compound; symmetry; system; method; remark; result; measured
AlAs₃Ga₂; P-4m2, tetragonal; ε_biax = +1.5% in the (110) plane; GGA-PBEsol; -; "hole mass (harmonic mean over directions) 0.100 m_e; energy relative to the unstrained cell 3.386 meV/atom; mean in-plane stress, positive in tension 1.580 GPa"; -
alpha-quartz silicon(IV) oxide; P3₂21, trigonal; -; LDA; -; "mean electronic relative permittivity 2.497; long-wavelength refractive index (mean over directions) 1.580; birefringence (extraordinary less ordinary index) 0.010"; electronic permittivity = 2.4 (α-quartz), refractive index = 1.544 (quartz, optical frequencies), size of the birefringence = 0.009 (quartz, amethyst quartz)
FeNi₄Ru₃; R-3m, rhombohedral; at 2.5 gigapascals; LAK; -; calculated band gap 0.0 eV; -
Sr2ZnWO6; Fm-3m; at 2 GPa; GGA-PBE; -; calculated smallest direct gap 3.151 eV; -
B1 lead monotelluride; -; -; PET-MAD-S 1.6 (machine-learned potential); -; "shear modulus (Hill average) 20.13 GPa; Young's modulus (Hill average) 51.47 GPa; elastic constant C11 105.0 GPa; elastic constant C12 5.57 GPa; elastic constant C44 9.83 GPa; Poisson's ratio (Hill average) 0.278"; shear modulus = 21.1 GPa (rock salt, ultrasonic sound velocity), Young's modulus = 54.1 GPa (rock salt, ultrasonic sound velocity), C11 = 108 GPa (303.2 K, measured by Houston et al.), C12 = 7.64 GPa (altaite, 298 K), C44 = 13 GPa (altaite, 298 K), Poisson's ratio = 0.27 (cubic, 293 K, polycrystal average from single-crystal data)
NbSi₈Ti₄Zr₃; Pmm2, orthorhombic; ε_biax = +1.6% in the (001) plane; revPBE; -; density of states within about 0.4 eV of the Fermi level 0.578 states/eV per atom; -
ordered Hf₀.₅Ti₀.₅WSi₂; Pm, monoclinic; ε_biax = +0.5% in the (001) plane; SevenNet-0 (machine-learned potential); -; "energy relative to the unstrained cell 0.212 meV/atom; mean in-plane stress, positive in tension 0.469 GPa"; -
MoN₂Ti; P3m1, trigonal; -; r²SCAN; doubtful: it includes the strain energy of another functional's geometry; energy of formation -1.1 eV per atom; -
beta-trisilicon tetranitride; P6₃/m, hexagonal; -; r²SCAN; -; "lattice constant a 7.604 Å; lattice constant c 2.905 Å; density 3.202 g/cm³; mean distance to the nearest neighbour 1.731 Å; shortest distance from Si to its first shell of neighbours 1.729 Å; longest distance from Si to its first shell of neighbours 1.736 Å"; a = 7.608, c = 2.91 Å (β), density = 3.19 g/cm³ (β, hexagonal, theoretical density)
C₅Si₃Zr₂; R3m, rhombohedral; -; GGA-PBEsol; -; volume 13 Å³ per atom; -
AgAu₂La₃O₆; C2/m, monoclinic; -; revPBE; doubtful; mean electron mass 0.78 electron masses; -
LuO₃Y; P6₃/mmc, hexagonal; -; HSE06@PBE; -; calculated band gap 4.8 eV; -
InAl3N4; P3m1; +1% biaxial strain in the (0001) plane; GGA-PBEsol; -; "lattice constant a 3.239 Å; lattice constant c 20.80 Å; density 4.425 g/cm³; mean distance to the nearest neighbour 1.918 Å; shortest distance from Al to its first shell of neighbours 1.877 Å; longest distance from Al to its first shell of neighbours 1.951 Å"; -
As₂SnTe₄; I-4m2, tetragonal; lattice parameters set to SnSb₂Te₄ values; GGA-PBEsol; -; density of states within about 0.2 eV of the Fermi level 0.712 states/eV per atom; -
zinc-blende carborundum; -; -; optB88-vdW; -; volume 10 Å³ per atom; volume = 10.35 Å³/atom (diffraction)
CoNi₂; P-3m1, trigonal; [1-100], [0001] shear strain component = +2.25%; GGA-PBEsol; -; net moment 1.0 μB per atom; -
hexagonal zinc monoselenide; -; -; r²SCAN; -; volume 23 Å³ per atom; volume = 22.39 Å³/atom (diffraction)
GaInO₃; P6₃/mmc, hexagonal; -; LDA (VWN); -; calculated band gap 1.2 eV; GaInO3 (β-Ga2O3 type, C2/m): band gap = 3.3 eV (approximate)
Ba₃O₅V; I4/mcm, tetragonal; -; GGA-PBE; -; "density 5.579 g/cm³; mean distance to the nearest neighbour 2.221 Å; lattice constant a 7.370 Å; lattice constant c 11.90 Å; mean distance from the V site to its 4 nearest neighbours 1.794 Å"; -
2H-copper(I) gallium oxide; P6₃/mmc, hexagonal; ε_biax = -0.5% in the (11-20) plane; PET-OMAD-S (machine-learned potential); -; "energy relative to the unstrained cell 0.653 meV/atom; mean in-plane stress, positive in tension -1.940 GPa"; -
bcc metallic silver; -; -; GGA-PBE; -; mean Fermi velocity 13.70 10⁵ m/s; -
Hf3ZrO8; Amm2; -; PET-OMat-S+D3(BJ) (machine-learned potential); -; volume 11 Å³ per atom; -
BIn₃N₄; Cmc2₁, orthorhombic; -; GGA-PBE; doubtful: the gap is so narrow that the bands may be inverted; hole mass (harmonic mean over directions) 1.223 m_e; -
ordered W₀.₅Mo₀.₅O₃; -; sheet, under an in-plane biaxial strain of +0.75%; HSE03; doubtful; electron affinity 6.9 eV; -